Formula, Symmetry, experiment, Functional, Mean atomic volume [Å^3/atom]
clinoenstatite-type magnesium metagermanate, -, "volume 10.88 Å³/atom (293 K, diffraction)", r2SCAN+rVV10, 11
Mn₄MoN₅, "P6₃/mmc, #194", -, DFT-r2SCAN, 9
HgAu₂SiTe₄, "P4̄, #81", -, r2SCAN+rVV10, 30
RhCu7Al6, R-3m, -, DFT-r2SCAN, 13
Cs₂Mg₂S₃, "C2/m, #12", -, r2SCAN+rVV10, 29
Fe₂GeO₄ (iron orthogermanate), "Fd3̄m, #227", volume 10.63 Å³/atom (diffraction), DFT-HSE06, 11
ScHf₃N₅, "Cm, #8", -, DFT-r2SCAN, 13
Al8OsW11O48, P2, -, DFT-r2SCAN, 15
CaMgAsI, "R3̄m, #166", -, r2SCAN+rVV10, 29
CuAsSe, "Pbcn, #60", volume 21.29 Å³/atom (diffraction), r2SCAN+rVV10, 21
Hg₃(BF₄)₂S₂, "I4̄, #82", -, HSE06+D3, 16
CsRb5BaBi4Zr4O18, P2/m, -, DFT-r2SCAN, 19